Calculated properties

formula; symmetry; system; theory; remark; result; experimental value
filled skutterudite PrRu4P12; -; -; LDA; 4f moments left out; magnetic moment per atom 0.00 μB per atom; -
trigonal Cs3Bi2I6Cl3; P-3m1, trigonal; -; RPBE; it relaxed far from the starting structure; "cell length a 8.716 angstrom; unit-cell parameter c 11.200 angstrom"; a = 8.244, c = 10.034 Å (trigonal layered <111> halide perovskite, 300 K, synchrotron powder XRD refinement)
hexagonal lanthana; P-3m1, trigonal; -; MS2; -; formation energy -3.50 eV per atom; formation enthalpy -1799 kJ/mol (298 K)
monoclinic molybdenum sesquisulfide (Mo2S3); P2_1/m, monoclinic; -; r2SCAN+D3; -; calculated electronic band gap 0.00 eV; -
fluorite-type terbium dioxide; -; 4f electrons in the valence; LDA+U; -; calculated direct band gap 0.39 eV; optical gap 2.0 eV (for charge transfer from O 2p to Tb 4f, at an unstated temperature, by diffuse reflectance)
Th7Rh3; P63mc; -; r2SCAN+D4; -; formation energy -0.59 eV per atom; formation enthalpy -757.3 kJ/mol (hexagonal, 298 K)
orthorhombic gadolinium scandate (GdScO3); Pnma, orthorhombic; on the r2SCAN structure; HISS; -; calculated direct band gap 7.12 eV; -
rhombohedral chromic sulfate (Cr2(SO4)3); R-3, rhombohedral; -; rev-vdW-DF2; -; "cell length a 8.129 angstrom; unit-cell parameter c 22.101 angstrom"; a = 8.124, c = 21.944 Å (diffraction)
zinc-blende beryllium selenide; F-43m, cubic; on the r2SCAN structure; G0W0@r2SCAN, plus r2SCAN's shift by spin-orbit coupling; -; calculated direct band gap 5.92 eV; smallest direct gap 5.5 eV (zincblende, direct gap at zone centre)
orthorhombic CsGdCdSe3; Cmcm, orthorhombic; -; PBEsol; -; formation energy -1.37 eV per atom; -
hcp cadmium; -; -; rev-vdW-DF2; -; volume 21.8 Å^3/atom; volume 21.59 Å³/atom (diffraction)
orthorhombic Ba4B11O20F; Cmc2_1, orthorhombic; -; r2SCAN0; -; formation energy -2.96 eV per atom; -
cubic Ba2YbTaO6; Fm-3m, cubic; -; r2SCANh; -; formation energy -3.44 eV per atom; -
312 MAX phase Ti3GeC2; -; -; PBEsol; -; "elastic stiffness coefficient c33 348 GPa; elastic stiffness coefficient c44 144 GPa; elastic stiffness coefficient c66 140 GPa"; -
PbBi2S4; Pnma; -; r2SCAN; -; volume 26.1 Å^3/atom; volume 25.19 Å³/atom (diffraction)
Ca2CuO3; Immm; -; PBE+D3; -; "elastic stiffness coefficient c33 269 GPa; elastic stiffness coefficient c44 104 GPa; elastic stiffness coefficient c66 39.9 GPa"; -